Simulation summary

compound; space group; system; theory; remark; result; measured
InAlO3; R-3c; -; DFT-PBE; -; theoretical lowest direct band-gap energy E_dir 2.186 eV; -
Si2CO6; C222; -; revPBE; -; electron effective mass 0.63 m₀; -
ordered Si₀.₅Ge₀.₅; P3m1; -; GFN1-xTB (tight binding); -; atomic volume 23 A^3/atom; -
cubic perovskite CsCdF₃; -; +2.4% uniaxial strain along [001]; PBE+D3; -; electron effective mass 0.39 m₀; -
Ta₃Hf₅Si₈; Pmm2; -; DFT-r2SCAN; doubtful: it includes the strain energy of another functional's geometry; enthalpy of formation -0.4 eV per atom; -
ZrS₂; Pca2₁; at 7.5 GPa; DFT-r2SCAN; -; atomic volume 19 A^3/atom; -
GeSi₅C₆; P31m; +1% biaxial strain in the (10-10) plane, other dimensions held; DFT-PBE; -; "directionally averaged hole effective mass (harmonic mean) 0.630 m₀; strain energy per atom 3.096 meV per atom; direction-averaged in-plane stress σip (positive for tension) 5.269 GPa"; -
θ-Al₂O₃; C2/m; -1% biaxial strain in the (001) plane; DFT-PBEsol; -; electron effective mass 0.38 m₀; -
GdPtSn₂; P4/mmm; -; DFT-PBEsol; -; "near-Fermi-level density of states (DOS, window half-width ≈ 0.2 eV) 0.609 states/eV per atom; spin polarization near EF -17.68 %; largest local magnetic moment (spin contribution) 6.773 Bohr magnetons"; -
LaRh3B; Pm-3m; +2.25% uniaxial strain along [001], other dimensions held; DFT-PBE; -; near-Fermi-level density of states (DOS, window half-width ≈ 0.2 eV) 0.738 states/eV per atom; -
tetragonal BiOBr; -; -; PET-MAD-S 1.6+D3(BJ) (machine-learned potential); -; atomic volume 21 A^3/atom; volume = 20.64 Å³/atom (diffraction)
WMoSe₂Te₂; P6̄m2; +2.4% biaxial strain in the (0001) plane, other dimensions held; r2SCAN+rVV10; doubtful: it includes the strain energy of another functional's geometry; strain energy per atom -3.009 meV per atom; -
h-BN; P63/mmc; +1.5% biaxial strain in the (0001) plane; DFT-r2SCAN; -; electron effective mass 0.54 m₀; -
1T-VTe₂; P3̄m1; +3% uniaxial strain along [0001]; LDA (VWN); -; net magnetic moment μ 0.0 Bohr magnetons per atom; -
KLaRu2O6; Amm2; -; DFT-PBEsol; -; longest center-to-vertex distance in the Ru coordination polyhedron 2.056 angstrom; -
YCrSnO₅; P1̄; -; PBE+U; -; "unit-cell parameter a 5.653 angstrom; cell length b 6.571 angstrom; c 7.333 angstrom"; -